Formula; Symmetry; System; Functional; Remark; Highest optical phonon frequency at Γ [cm⁻¹]; measured
Pt5InAl4; P4/mmm; -; HSE06; without LO-TO splitting; 365; -
K2UF6; P-62m; -; PBEsol; without LO-TO splitting; 450; -
Ni3GaVSe8; R3m; -; PET-OMat-S (machine-learned potential); without LO-TO splitting; 303; -
Cd₂Zn₅Te₇; R3m; -; bond-order (force field); without LO-TO splitting; 233; -
MgBi₂Te₄; R3̄m; -; optPBE-vdW; without LO-TO splitting; 199; -
Nb₂Mg; I4/mmm; -; HSE06; without LO-TO splitting; 293; -
Sr₂Ir; I4/mcm; -; PBEsol; without LO-TO splitting; 142; -
Pb2H6Zn; P21/c; -; optB88-vdW; without LO-TO splitting; 1718; -
ScInTeS₅; P1; -; MACE-MPA-0 (machine-learned potential); without LO-TO splitting; 339; -
C₂₀H₁₂N₄S₄; C2/c; pressurized to 3 GPa; rVV10; without LO-TO splitting; 3199; -
In₃Al₂N₄As; Imm2; -; PET-OMat-S (machine-learned potential); without LO-TO splitting; 588; -
HfTa₂CrC₄; C2/m; -; PBEsol; without LO-TO splitting; 742; -
CIN; Pmmn; pressurized to 1.5 GPa; PET-OMat-S+D3(BJ) (machine-learned potential); "doubtful: it relaxed to a cell whose proportions differ from the given one's by over 8%; without LO-TO splitting"; 2224; CIN (R3m) at ambient pressure: highest zone-centre phonon = 2172 cm⁻¹ (78 K, Raman)
Na₂Ba₂UO₂S₄; P1̄; +3% biaxial strain parallel to (001); PBEsol; without LO-TO splitting; 658; -
Sc2Hf3Fe; P63/mmc; -; SevenNet-l3i5 (machine-learned potential); without LO-TO splitting; 240; -
Au₂CuTiTe₄; I4̄2m; -; PET-MAD-S 1.6 (machine-learned potential); without LO-TO splitting; 256; -
LaZr2Pb; Cmcm; -; MACE-MPA-0 (machine-learned potential); without LO-TO splitting; 171; -
RbAsH₄; C2; -; PBEsol; without LO-TO splitting; 2061; -
Hg₄SSe₂Te; I4̄2m; -; PET-MAD-S 1.6 (machine-learned potential); without LO-TO splitting; 232; -
TlCaSbCl₆; P312; -; PET-OMat-S (machine-learned potential); without LO-TO splitting; 235; -
TaFe₄Hg; F4̄3m; -; MACE-MPA-0 (machine-learned potential); without LO-TO splitting; 256; -
YPo; Fm3̄m; -; SOGGA11; without LO-TO splitting; 149; -
SrTaNiAs2; I-4m2; -; MACE-MPA-0 (machine-learned potential); without LO-TO splitting; 203; -
VMoCo₈; P4/m; -; PBEsol; without LO-TO splitting; 278; -